compound, symmetry, system, functional, cell volume per atom [Å^3/atom], lab value
BaAl2ZrO6, R32, at 4 GPa, PBE, 10.9, -
CsCl-type RuSc, -, -1.5% biaxial strain in the (001) plane, PBEsol, 15.6, unstrained RuSc (Pm-3m): volume 16.43 Å³/atom (diffraction)
tetragonal Zr2PbBaO6, P4/mmm, -, PBEsol, 14.5, -
ThCr2Si2-type Co2LaP2, -, spins alternating (001) planes, PBEsol, 15.5, -
tetragonal ZnCu2Ni, P4/mmm, -1% biaxial strain in the (001) plane, PET-MAD-S 1.6 (machine-learned potential), 11.4, unstrained ZnCu2Ni (P4/mmm): volume 12.01 Å³/atom (diffraction)
15R-SiC, -, +1% uniaxial strain along [0001], Vashishta (force field), 10.4, unstrained SiC (P3m1): volume 10.34 Å³/atom (diffraction)
In2Ga2NAs3, Pm, -, PET-OMat-S (machine-learned potential), 22.9, -
orthorhombic WTa, Cmmm, -, PBE, 17.0, -